We ran the study of a defect (r²SCAN+rVV10, against HSE06's band edges, with one trapped carrier's self-interaction removed) on P substituting for Se in ordered Mg₀.₅Zn₀.₅Se (space group Pmn2₁, No. 31) and found that its formation energy of the defect with the Fermi level at mid-gap, under growth conditions that favour it is 0.77 eV and its defect formation energy at mid-gap on the lowest-energy site under the most favorable growth conditions is 0.77 eV.
In experiments on Cu2ZnGeSe4 (phase not stated), the band gap is 1.6 eV (direct). We ran HSE06 on stannite Cu₂ZnGeSe₄ (space group I4̄2m, No. 121) and found that its computed band gap Eg is 0.8 eV.
We ran HSE06 with spin-orbit coupling where it matters, at 300 K on MgAl₂GeN₄ (space group I4̄2m, No. 121) and found that its HSE06 electron DOS mass is 0.87 mₑ.
We ran r²SCAN, against HSE06's band edges on Bi on Th's site in K2SrTh2Mo6O24 (space group P-1) and found that its acceptor ionization energy is 1.10 eV and its depth of the defect's deepest level from the nearer band edge is 1.10 eV.
We ran r2SCAN on Zr₃Bi₂Te (space group Cmcm, No. 63) and found that its G is 60 GPa and its Young's modulus is 148 GPa.
When RbAu3Ge2 (space group Pmmn) is calculated with r2SCAN, the formation energy of the most stable exchange antisite pair is 1.14 eV.
We ran r²SCAN, harmonic on CsInF₃ (space group Fm3̄m, No. 225) and found that its min. optical phonon freq. at Γ (DFT-r2SCAN, neg. if imag.) is -25 cm⁻¹, its highest optical phonon frequency at the Gamma point calculated with r2SCAN without LO/TO splitting is 475 cm⁻¹, its lowest wavenumber of the cell-doubling phonons calculated with r2SCAN (negative if imaginary) is -29 cm⁻¹, its softest unstable phonon frequency calculated with the r2SCAN functional (negative, or 0 if there is none) is -34 cm⁻¹ and its highest phonon frequency calculated with r2SCAN is 475 cm⁻¹.
As measured, Bi2Te2S (R-3m) has a band gap of 0.22 eV (polycrystal, from the Seebeck coefficient against temperature). We ran r²SCAN+rVV10 on tetradymite Bi₂Te₂S and found that its computed smallest direct gap is 0.60 eV.
We ran r²SCAN+rVV10 on Sc₂SnO (space group P6₃/mmc, No. 194) and found that its net magnetization is 0.0 μB per atom.
We ran HSE06 on Cu₂ZnIn₂S₅ (space group C222₁, No. 20) and found that its computed band gap Eg is 1.4 eV.
When Dy₂ZnS₄ (space group Pnma, No. 62) is calculated with r²SCAN+rVV10, the calculated density is 5.23 g/cm³ and the energy relative to the most stable decomposition products is 32 meV/atom.
We ran PBEsol on Pr2Co2Al (space group Immm) (remark: 4f levels left out) and found that its computed band gap Eg is 0.0 eV.
We ran r²SCAN+U on Ni₅HfO₄(BO₃)₂ (space group Pnma, No. 62) and found that its net magnetization is 0.0 μB per atom.
When HgP₂ (space group P6₃/mmc, No. 194) is calculated with optB86b-vdW, the volume per atom is 23 Å³/atom.
We ran r2SCAN on HfNb3 (space group Immm) and found that its bulk modulus K is 151 GPa.
When CdAu₂SiO₄ (space group I4̄, No. 82) is calculated with HSE06, the electron Fermi-surface complexity factor calculated with the HSE06 hybrid functional is 1, the smallest principal electron effective mass (HSE06) is 0.54 mₑ, the effective mass m* of electrons along the axis of largest mass from the HSE06 hybrid functional is 0.55 mₑ, the assured electron Fermi-surface complexity factor Nv*K* at the HSE06 level is 1, the assured electron DOS mass mde calculated with the HSE06 hybrid functional is 0.54 mₑ and the HSE06 minimum same-k energy spacing from the lowest conduction band to the next near the conduction band minimum (up to 5 eV) is 4.47 eV.
When Pb₅Ti₅O₁₄ (space group P1, No. 1) is calculated with r²SCAN+U, the weight fraction released as O₂ in the first step is 2.5 %.
When K₂Cd(SeO₄)₂·2H₂O (space group P1̄, No. 2) is calculated with r2SCAN, the formation enthalpy is -1.2 eV atom⁻¹.
When GdSiCl (space group P3̄m1, No. 164) is calculated with r²SCAN+rVV10, the interlayer slip barrier per unit area is 1.65 meV/Å^2 and the interlayer sliding barrier (at the harder gap if there are two) is 1.65 meV/Å^2.
As measured, BaSiO3 (P212121) has a density of 4.4 g/cm³ (given as specific gravity). We ran r²SCAN+rVV10 on BaSiO₃ (space group P4mm, No. 99) and found that its calculated density is 5.72 g/cm³ and its atomization energy per atom is 6.06 eV atom⁻¹.
We ran PBEsol on Sc₄TeS₂ (space group Cmcm, No. 63) and found that its volume per atom is 20 Å³/atom.
When Ni₆Sn₂B (space group Fm3̄m, No. 225) is calculated with r²SCAN+rVV10, the formation enthalpy is -0.2 eV atom⁻¹.
When Y₂CoAl₈ (space group P4/mmm, No. 123) is calculated with r²SCAN, from the Fermi surface, the average plasma frequency ωp is 4.50 eV.
We ran r2SCAN on TaMnPt₂ (1 0 1) (space group P4/mmm, No. 123) and found that its γ_surf is 2.4 J m-2.
We ran r2SCAN on a neutral missing O atom in Cu₃(AsO₄)₂ (space group P1̄, No. 2) and found that its vacancy-induced Δμ_tot is 0.00 Bohr magnetons.
We ran the study of a defect (r²SCAN, against HSE06's band edges) on Cu at an interstitial site in ZnSnAsP (space group I2₁2₁2₁, No. 24) and found that its formation energy of the defect with the Fermi level at mid-gap, under growth conditions that favour it is 1.21 eV and its midgap interstitial formation energy E_form relative to the elemental phase is 1.21 eV.
We ran HSE06 on AgMg2InTe4 (space group I-42m) and found that its computed band gap Eg is 2.1 eV.
As measured, FeO2H (α (goethite), Pnma) has an ordered moment of 4 μB (for Fe). As measured, FeO2H (goethite, Pnma) has a saturation magnetisation of 0.0025 T (weak moment from uncompensated spins at vacancies). We ran r²SCAN+U on gamma-FeO₂H (space group Cmcm, No. 63) and found that its largest local moment is 3.96 Bohr magnetons, its spontaneous magnetization is 0.00 T and its lowest energy among non-FM spin configurations, referenced to FM is -110 meV per magnetic atom.
When V₃GaC₂ (space group P6₃/mmc, No. 194) is calculated with r2SCAN, the elongation of the equilibrium crystal habit is 1.26, the flatness of the crystal's equilibrium form is 1, the relative area of the most exposed facet family in the Wulff construction is 44 %, the surface energy weighted by Wulff facet area fractions is 2.25 J m-2, the ΔEf (5 nm particle) is -0.404 eV atom⁻¹ and the sphericity Ψ of the equilibrium particle shape is 0.92.
When Li₃LaSb₂ (space group P3̄m1, No. 164) (start: r²SCAN) is calculated with GW (G0W0@r²SCAN), the computed band gap Eg is 0.4 eV.
We ran r2SCAN on AgIrS₂ (space group P2₁/m, No. 11) and found that its calculated density is 7.71 g/cm³, its energy relative to the most stable decomposition products is -4 meV/atom and its atomization energy per atom is 4.36 eV atom⁻¹.
When Zn₃Ta₂O₈ (0 0 1) (space group C2/c, No. 15) (slab: large) is calculated with the study of adsorption in HSE06+D4 (starting from r²SCAN's structures), the OH adsorption energy (HSE06+D4) is 1.70 eV.